First-principles data

Formula	Symmetry	Functional	Remark	Formation energy [eV per atom]	measured
WC-type niobium mononitride	-	AM05	-	-1.49	NbN (phase not stated): formation enthalpy -59 kcal/mol (298 K)
NaBiRu2O6	P4/mmm, no. 123	r2SCAN	-	-1.20	-
RbPrV4P4	P4/mmm	PBE	-	-0.77	-
PbSiAs2	R3m, no. 160	LDA	-	0.12	-
ZrTi2VSi4	Pmmm, no. 47	LDA	-	-0.53	-
Sr2ZrNbO6	Pmm2	vdW-DF-C09	doubtful: it includes the strain energy of another functional's geometry	-3.39	-
TiZrO4	Cmmm, no. 65	LDA	-	-3.55	TiZrO4 (orthorhombic alpha-PbO2 type, disordered, Pbcn): formation enthalpy -2015 kJ/mol (powder, 298 K, oxide-melt solution calorimetry with tabulated oxide enthalpies)
MoTiB2	I41md	PBEsol	doubtful: it includes the strain energy of another functional's geometry	-0.89	-